Simulation summary

GaNi₈ [#139]
functional: PBEsol
elastic stiffness coefficient c13: 181.8 GPa
elastic stiffness coefficient c33: 298.5 GPa
elastic stiffness coefficient c44: 134.3 GPa
largest atomic spin magnetic moment: 0.437 μ_B
isotropic Poisson ratio (VRH): 0.311
polycrystalline longitudinal sound velocity: 6.091 km s⁻¹

InTi₂B₆ [#166]
functional: HSE06
remark: without LO-TO splitting
highest-frequency Γ mode without LO–TO splitting: 918 cm^-1

BiLaNa₂Se₄ [#10]
functional: r2SCAN
remark: doubtful
electron effective mass m*: 0.33 m_0

Zn₄BeSeTe₄ [#44]
functional: WC
theoretical band gap Eg: 1.26 eV

LaBrI₂ [#63], (010) biaxial strain, ε = +3%
functional: rVV10
V/N: 38.7 Å³ per atom

BCl [#137], at p = 1.5 GPa
functional: HSE06+D3
lowest zone-center optical phonon frequency (negative if imaginary): 41.22 cm^-1

AlIn₂Ir₃ [#123], (001) biaxial strain, ε = +3.6%
functional: HSE06
DOS near EF (about ±0.2 eV): 0.262 states/eV per atom
total energy per atom referenced to zero strain: 28.88 meV/atom
⟨σ∥⟩ (tension positive): 6.976 GPa

AuRbCs₃Br₃ [#38]
functional: PET-OMat-S (machine-learned potential)
GH: 5.10 GPa
VRH-averaged elastic modulus E: 13.07 GPa
highest phonon frequency at q = 0 for the cell used in the calculation: 80.74 cm^-1
enthalpy of mixing ΔH_mix from the Cmmm end members Cs₄AuBr₃ and Rb₄AuBr₃: 3.066 meV/atom
isotropic Poisson ratio (VRH): 0.282
polycrystalline longitudinal sound velocity: 2.077 km s⁻¹

ZnSn₂Mg₃O₆ [#6]
functional: mTASK
orientationally averaged effective hole mass (harmonic average): 1.926 m_0

SnNiAgSc [#216]
functional: r2SCAN
electron-phonon coupling strength λ: 0.427
electron mean free path at 300 K: 4.849 nm

WTaSi₂As₂ [#99]
functional: PBEsol
elastic stiffness coefficient c33: 364.1 GPa
elastic stiffness coefficient c44: 122.0 GPa
Drude plasma energy ħω_p averaged over directions: 3.427 eV
ωp (basal plane): 3.618 eV
c-axis Drude plasma frequency: 3.009 eV
ρ0λ averaged over transport directions: 21.35 10⁻¹⁶ Ω m²

AgRh₂MgB [#123]
functional: HSE06
theoretical band gap Eg: 0.00 eV

Au₂CdPd [#22]
functional: WC
remark: doubtful: it includes the strain energy of another functional's geometry
enthalpy of mixing ΔH_mix from the I4/mmm end members PdAu₃ and PdCd₃: -118.0 meV/atom

rock salt stannous selenide [#225], uniaxially strained by -1.2% along [110]
functional: r2SCAN
V/N: 27.1 Å³ per atom
experiment: unstrained SnSe (Fm-3m): volume = 27.27 Å³/atom (diffraction)

Ga₂In₅P₅As₂ [#160], (0001) biaxial strain, ε = +0.75%
functional: PET-MAD-S 1.6 (machine-learned potential)
total energy per atom referenced to zero strain: 1.156 meV/atom
⟨σ∥⟩ (tension positive): 0.988 GPa

PtCs₂F₄Cl₂ [#139], uniaxially strained by -1% along [001]
functional: r2SCAN
lowest zone-center optical phonon frequency (negative if imaginary): 36.55 cm^-1
mean high-frequency relative permittivity: 2.720
directionally averaged long-wavelength refractive index: 1.649
optical anisotropy Δn (ne − no): 0.170

HgPbSnO₂Cl₂ [#8]
functional: r2SCAN
orientationally averaged effective hole mass (harmonic average): 1.230 m_0
highest phonon frequency at q = 0 for the cell used in the calculation: 524.6 cm^-1

HfTiZn [P4/nmm]
functional: PBEsol
elastic stiffness coefficient c33: 151.3 GPa
elastic stiffness coefficient c44: 105.9 GPa
isotropic Poisson ratio (VRH): 0.294
polycrystalline longitudinal sound velocity: 4.587 km s⁻¹
polycrystalline transverse sound velocity: 2.476 km s⁻¹
Debye temperature from elastic constants: 317.8 K

ZnYAsO [#166]
functional: PBEsol
theoretical Eg (direct): 0.757 eV
experiment: ZnYAsO (P4/nmm): band gap = 1.9 eV (optical)

ordered BaSe₀.₂₅Te₀.₇₅ [#65], (001) biaxial strain, ε = +1.6%
functional: PBEsol
V/N: 40.9 Å³ per atom

InAuY₂ [#123]
functional: BLYP
remark: doubtful
Fermi velocity averaged over the Fermi surface: 4.176 10⁵ m/s

GaIn₂Sc₃N₆ [#156]
functional: vdW-DF2
remark: doubtful: it includes the strain energy of another functional's geometry
heat of formation: -1.04 eV atom⁻¹

ordered MoGe₀.₂₅Sn₀.₇₅ [#215]
functional: TM
net spin moment: 0.99 Bohr magnetons per atom

ordered RhCd₀.₅Hg₁.₅ [#65], uniaxially strained by +3% along [010]
functional: SOGGA11
DOS near EF (about ±0.2 eV): 0.427 states/eV per atom
total energy per atom referenced to zero strain: 2.953 meV/atom
uniaxial stress (+ tensile, − compressive): 2.062 GPa